We ran rev-vdW-DF2 on SnReSe4 (No. 10) and found that its volume is 23.2 Å³/atom. When Hg5ZnS4TeSe (No. 6) (under 2 GPa) is calculated with GAM, the volume is 28.0 Å³/atom. When Ca3Ag2Sn (P4/mmm) is calculated with r2SCAN meta-GGA, the volume is 26.0 Å³/atom. We ran DFT (PBEsol) on PbNiC2O6 (No. 166) (under 2.5 GPa) and found that its volume is 11.0 Å³/atom. When BaSeCl (No. 12) is calculated with SevenNet-l3i5 (machine-learned potential), the volume is 33.1 Å³/atom. When C6H2Cl2O4 (No. 14) (under 6 GPa) is calculated with PBEsol+D3(BJ), the volume is 9.6 Å³/atom. Experimentally, C6H2Cl2O4 (P21/c) at ambient pressure has a volume of 12.31 Å³/atom (100 K, diffraction). We ran rVV10 on C10H18Br2N4S2Sn (No. 2) (-1.2% strain applied along the [010] axis) and found that its volume is 11.2 Å³/atom. In experiments on unstrained C10H18Br2N4S2Sn (P-1), the volume is 11.75 Å³/atom (293 K, diffraction). When KNaSrCaI6 (R3) (+1% uniaxial strain along [11-20]) is calculated with SevenNet-l3i5 (machine-learned potential), the volume is 45.2 Å³/atom.